Simulation summary

monoclinic Al2K2H2O3 (space group C2/m)
functional: r²SCAN+SOC
r2SCAN+SOC band gap: 5.43 eV

monoclinic Zn4Rh2Ba3 (space group C2/m)
functional: r²SCAN
n(Ba 5p) per atom summed over filled states: 6.0
occupied Ba 5p band centre relative to E_F: -13.80 eV
n(Rh 4d) per atom summed over filled states: 9.0
occupied Rh 4d band centre relative to E_F: -1.78 eV
n(Zn 3d) per atom summed over filled states: 10
occupied Zn 3d band centre relative to E_F: -7.42 eV

triclinic SnPtRh3 (space group P-1)
functional: r²SCAN
μ_0M: 0.11 T
spin polarization at the Fermi level: 0.0 %

tetragonal AgSe3 (space group I4/mmm)
functional: r²SCAN
reflectivity (450 nm): 76 %
reflectivity (550 nm): 75 %
reflectivity (633 nm): 81 %
reflectivity (650 nm): 83 %

orthorhombic Ru3MoV4 (space group Pmmm), 99Ru Mössbauer spectrum
functional: r²SCAN
mean isomer shift δ with respect to metallic ruthenium: 0.09 mm/s

Tl3Sm2TbS6 (space group C2/m)
functional: r²SCAN+rVV10
atomic volume: 27 Å³ per atom

hexagonal BaO (barium oxide) (space group P6_3/mmc)
functional: r²SCAN+rVV10
elastic constant C11: 76.1 GPa
elastic constant C12: 69.5 GPa
elastic constant C13: 39.5 GPa
elastic constant C33: 119 GPa
elastic constant C44: 26.3 GPa

monoclinic Ho5O10Te2Cl3 (space group C2/m)
functional: r²SCAN
Te–O nearest-neighbor distance: 1.82 angstrom
Ho–O nearest-neighbor distance: 2.13 angstrom
Ho–Cl nearest-neighbor distance: 2.84 angstrom

cubic GaRuV6 (space group Pm-3)
functional: r²SCAN
minimum V–V interatomic distance: 2.33 angstrom
V–Ru nearest-neighbor distance: 2.64 angstrom
V–Ga nearest-neighbor distance: 2.66 angstrom

triclinic Ra2Te3 (space group P-1)
functional: r²SCAN+SOC
r2SCAN+SOC band gap: 1.19 eV

orthorhombic SnNi6Mg5 (space group Cmmm)
functional: r²SCAN
bulk resistivity times mean free path along the axis where the product is largest: 12.1 ×10⁻¹⁶ Ω m²
current spin polarization: 49 %

orthorhombic Ga4PdRuY2 (space group Amm2)
functional: r²SCAN
bulk resistivity times mean free path along the axis where the product is largest: 20.4 ×10⁻¹⁶ Ω m²

hexagonal CrCsH3 (space group P6_3/mmc)
functional: HSE
computed band-gap energy: 0.0 eV

C13H10FNO (space group P21)
functional: r²SCAN+rVV10
average Bader charge of C: 0.16 e
average Bader charge of H: 0.11 e
average Bader charge of O: -1.23 e
average Bader charge of N: -1.33 e
average Bader charge of F: -0.69 e

tetragonal Sn8AlLa2 (space group P4/mmm), 119Sn Mössbauer spectrum
functional: r²SCAN
mean isomer shift δ with respect to CaSnO3 or SnO2: 2.54 mm/s

monoclinic C20H28Na2O26Zn (space group C2/m)
functional: HSE
computed E_g (direct): 3.56 eV
computed E_g (with SOC): 3.56 eV

tetragonal In2Ni9Gd (space group P4/mbm)
functional: r²SCAN
volume scaling exponent of the magnetic moment: 0.83
bulk modulus −V(∂P/∂V): 154 GPa

orthorhombic InCaNaBr4 (space group Imma)
functional: r²SCAN+rVV10
E_form: -1.7 eV/atom

orthorhombic BaSeS3 (space group Pnma)
functional: r²SCAN+rVV10
∂E_g/∂p: -62.3 meV/GPa
computed slope of E_g versus the natural logarithm of volume: 1.88 eV
bulk modulus −V(∂P/∂V): 30.1 GPa

tetragonal Mo2GdNaO8 (space group I-4)
functional: r²SCAN
E_form: -2.6 eV/atom

trigonal Mg2SrBr6 (space group P-31m)
functional: r²SCAN+rVV10
computed band-gap energy: 5.0 eV

La2Pd4CuZn3 (space group P-4m2)
functional: r²SCAN
La 5d projected DOS at the Fermi level (states/eV per La atom): 0.91
La 4f projected DOS at the Fermi level (states/eV per La atom): 0.087
Pd 4d projected DOS at the Fermi level (states/eV per Pd atom): 0.15
Cu 3d projected DOS at the Fermi level (states/eV per Cu atom): 0.089
Zn 3d projected DOS at the Fermi level (states/eV per Zn atom): 0.009

orthorhombic BiAl2Sr6 (space group Immm)
functional: r²SCAN
n(Al 3p) per atom summed over filled states: 3.2
occupied Al 3p band centre relative to E_F: -1.06 eV
n(Bi 6s) per atom summed over filled states: 1.9
occupied Bi 6s band centre relative to E_F: -10.62 eV
n(Bi 6p) per atom summed over filled states: 4.8
occupied Bi 6p band centre relative to E_F: -2.10 eV

V2Rh5Pt5 (space group C2/m)
functional: r²SCAN
average Bader charge of V: 1.39 e
average Bader charge of Rh: -0.07 e
average Bader charge of Pt: -0.49 e

tetragonal KNaCmTaO5 (space group P4/nmm)
functional: r²SCAN
n(Ta 5d) per atom summed over filled states: 2.5
centre of gravity of the occupied Ta 5d states with respect to the top of the valence band: -4.46 eV
n(O 2p) per atom summed over filled states: 4.9
centre of gravity of the occupied O 2p states with respect to the top of the valence band: -3.17 eV

La4IrAu2 (space group C2/m)
functional: r²SCAN
plasma frequency ω_p: 2.68 eV
root mean square (RMS) electron velocity on the Fermi surface: 3.11 ×10⁵ m/s
λ × ρ_0: 22.8 ×10⁻¹⁶ Ω m²
ħω_p,min: 2.54 eV
max. plasma freq.: 2.77 eV
resistivity–mean free path product along the best axis: 20.6 ×10⁻¹⁶ Ω m²

rhombohedral SnHf6C (space group R-3)
functional: r²SCAN
Hf 5d projected DOS at the Fermi level (states/eV per Hf atom): 0.71
Sn 5s projected DOS at the Fermi level (states/eV per Sn atom): 0.009
Sn 5p projected DOS at the Fermi level (states/eV per Sn atom): 0.095
C 2p projected DOS at the Fermi level (states/eV per C atom): 0.14

C16H12F3NO3 (space group P-1)
functional: r²SCAN+rVV10
m_e* (4° from [100]): 9.3 m0
conduction-band effective mass 8° off the ac-plane normal: 29 m0

tetragonal OsRb2Cl5F (space group I4mm)
functional: r²SCAN+rVV10
cohesion energy calculated with SO coupling: 3.59 eV/atom

Mg5Pt4Zn4 (space group I4/m)
functional: r²SCAN
computed band-gap energy: 0.0 eV

Ti3SiC2 (space group P63/mmc)
functional: HSE
computed band-gap energy: 0.0 eV
measured: band gap = 0 eV (a metal, no gap)

KPu2SnBr8 (space group P2/m)
functional: r²SCAN+rVV10
μ_0M: 0.30 T
spin polarization at the Fermi level: 100 %